How well do first-principles methods describe C15 GdRh2?

Formation energy
- expt.: -196.2 kJ/mol, or -0.6778 eV/atom (formation enthalpy, powder, direct synthesis calorimetry)
- expt.: -196 kJ/mol, or -0.678 eV per atom (formation enthalpy, give or take 0.017, by direct synthesis calorimetry)
- calculated, r2SCAN meta-GGA: -0.736 eV/atom
- calculated, HSE06+D3: -0.862 eV/atom
- calculated, PBE+D3: -0.733 eV/atom
- calculated, HSE06 hybrid DFT: -0.799 eV/atom
- calculated, PBE0: -0.818 eV/atom
- calculated, DFT (PBEsol): -0.71 eV/atom
- calculated, optB88-vdW: -0.758 eV/atom
- calculated, BLYP: -0.783 eV/atom
- calculated, r2SCAN+D3: -0.748 eV/atom
- calculated, PET-OMATPES (a learned potential that was trained on r2SCAN), at its own relaxed structure and not DFT's: -0.738 eV/atom
- calculated, DFT (PBE): -0.713 eV/atom
- calculated, r2SCAN+D4: -0.727 eV/atom
- calculated, DFT-LDA: -0.729 eV/atom
- calculated, MACE-MPA-0 (a learned potential that was trained on PBE), at its own relaxed structure and not DFT's: -0.726 eV/atom

Net moment
- expt.: 2.33 μB/atom (roughly, by magnetic measurements)
- expt.: 2.343 μB (saturation moment per atom, magnetisation in fields up to 50 kOe)
- expt.: 2.27 μB (saturation moment per atom, cubic Laves)
- calculated, revPBE+D3: 2.337 μB/atom
- calculated, vdW-DF3-opt2: 2.327 μB/atom
- calculated, PBE0: 2.327 μB/atom
- calculated, vdW-DF2: 2.32 μB/atom
- calculated, DFT (PBEsol): 2.333 μB/atom
- calculated, rev-vdW-DF2: 2.327 μB/atom
- calculated, DFT (PBE): 2.327 μB/atom
- calculated, r2SCAN meta-GGA: 2.343 μB/atom
- calculated, B3LYP: 2.327 μB/atom
- calculated, revPBE: 2.337 μB/atom
- calculated, HSE06 hybrid DFT: 2.307 μB/atom
- calculated, DFT-LDA: 2.337 μB/atom
- calculated, LAK: 2.323 μB/atom
- calculated, r2SCAN+D4: 2.343 μB/atom

Lattice constant a
- expt.: 7.514 Å (C15 Cu2Mg type)
- expt.: 7.525 Å (MgCu2 type)
- expt.: 7.47 Å (MgCu2 type, Rh-rich sample)
- calculated, DFT-LDA: 7.394 Å
- calculated, r2SCAN+D4: 7.497 Å
- calculated, r2SCAN meta-GGA: 7.523 Å
- calculated, DFT (PBEsol): 7.46 Å
- calculated, DFT (PBE): 7.573 Å
- calculated, rVV10: 7.63 Å
- calculated, PBE0: 7.51 Å
- calculated, r2SCANh: 7.509 Å
- calculated, revPBE: 7.616 Å
- calculated, HSE06 hybrid DFT: 7.508 Å
- calculated, BEEF-vdW: 7.623 Å
- calculated, B3LYP: 7.619 Å
- calculated, r2SCAN0: 7.488 Å
- calculated, vdW-DF3-opt2: 7.511 Å